DFT results

compound; symmetry; case; functional; remark; result; observed
Ta3Fe; P4/mmm, tetragonal; -; r2SCAN; -; V/N 16.3 Å³ per atom; -
MgPbSe2; P-3m1, trigonal; -; optB88-vdW; -; lowest optical phonon frequency at Γ (imaginary shown as negative) 58.70 cm^-1; -
KInO2; P63/mmc, hexagonal; +2% biaxial strain in the (11-20) plane; LDA; -; lowest optical phonon frequency at Γ (imaginary shown as negative) 52.56 cm^-1; -
NaLi3Be2Te3S; Cm, monoclinic; -; HISS; -; "hole eff. mass (directional harmonic avg.) 0.538 m0; max. Γ phonon freq. (computed cell) 567.1 cm^-1"; -
SrO2; Cmcm, orthorhombic; on the lattice of CaO2; PBEsol+D3; without LO-TO splitting; highest-frequency Γ mode without LO–TO splitting 906 cm^-1; unstrained SrO2 (I4/mmm): highest zone-centre phonon 865 cm⁻¹ (powder, Raman)
CaSc2Au3; P4/mmm, tetragonal; -; PBEsol; -; room-temperature resistivity 24.6 micro-ohm cm; -
Rb2AuH5; I4mm, tetragonal; -; PET-OMAD-S (machine-learned potential); -; "elastic stiffness c44 5.67 GPa; Poisson's ratio (Voigt–Reuss–Hill average) 0.293; longitudinal sound speed in the polycrystalline material 2.228 km/s; transverse sound velocity vt of the polycrystalline aggregate 1.206 km/s; Debye temperature (elastic) 149.4 K"; -
cubic ZnS; -; -0.8% biaxial strain in the (110) plane; Stillinger-Weber (force field); -; lowest optical phonon frequency at Γ (imaginary shown as negative) 474.4 cm^-1; -
Rb2K2BeP2; R-3m, rhombohedral; -; HSE06; -; max. Γ phonon freq. (computed cell) 868.9 cm^-1; -
Li2PdAl; F-43m, cubic; on the lattice of Li2AgAl; r2SCAN; -; "mean nearest-neighbour distance 2.716 Å; average distance from the Pd site to its 8 nearest neighbors 2.716 Å"; -
HfSn3S8; R-3m, rhombohedral; -; HSE06; -; calculated Eg 1.63 eV; -
La2Ga3C; Imm2, orthorhombic; -; HSE06; without LO-TO splitting; highest-frequency Γ mode without LO–TO splitting 505 cm^-1; -